Computed values

DFT-r2SCAN predicts that Ru11Si5 [Pm-3m, cubic] has a heat of formation of -0.19 eV/atom.

As measured, C8H18N2O4 (C2/m) has a volume of 8.38 Å³/atom (298 K, diffraction). SevenNet-0+D3(BJ) (machine-learned potential) predicts that C8H18N2O4 [C2/m] has a mean atomic volume of 8.0 Å3/atom.

MACE-MPA-0 (machine-learned potential) gives CoNiPd2 [P-6m2, hexagonal] a heat of formation of 0.09 eV/atom.

DFT-HSE06 gives Al7As4Sb3 [R3] (+0.8% uniaxial strain along [0001]) an a-axis length of 10.99 Å, a lattice constant c of 10.28 Å, a density of 3.953 g/cm^3, a mean nearest-neighbour distance of 2.511 Å, a minimum first-shell coordination distance d_min of Sb of 2.639 Å and a maximum distance from Sb to its first-shell neighbors of 2.660 Å.

r2SCAN+D3(BJ) gives Hf3PtS4Te4 [P2/m, monoclinic] (biaxial ε_∥ = +1%, (100) plane) an electronic density of states near the Fermi level (within about 0.4 eV) of 0.247 states/eV per atom, an E_strain of 1.826 meV per atom and an avg. in-plane stress (+ = tension) of 1.124 GPa.

BLYP predicts that As4Y3 [I-43d, cubic] has an electronic density of states near the Fermi level (within about 0.4 eV) of 0.636 states/eV per atom.

SevenNet-l3i5 (machine-learned potential) gives CuF6RbSc [P312, trigonal] a mean atomic volume of 17.8 Å3/atom.

MACE-MPA-0 (machine-learned potential) predicts that C4Nb4Ta [I4/m, tetragonal] (remark: without LO-TO splitting) has a highest optical phonon frequency at Γ of 667 cm⁻¹.

LDA (VWN) predicts that GaMgTiZn [Pmmm, orthorhombic] has a theoretical band gap E_g of 0.00 eV.

r2SCAN+D3(BJ) predicts that Sc5Ag4Cd [P4/mmm] has a mean atomic volume of 19.9 Å3/atom.

rigid-ion Morse (force field) gives O8Sr2Zr3 [C2/m, monoclinic] a lowest zone-center optical phonon frequency (negative if imaginary) of 107.0 cm⁻¹.

Experimentally, InAgO2 (R-3m) has an optical gap of 2.1 eV (from a Tauc plot, at an unstated temperature, by diffuse reflectance, on a powder). DFT-HSE06 predicts that delafossite InAgO2 [R-3m] (+2.25% shear strain between [1-100] and [11-20]) has a theoretical band gap E_g of 1.61 eV.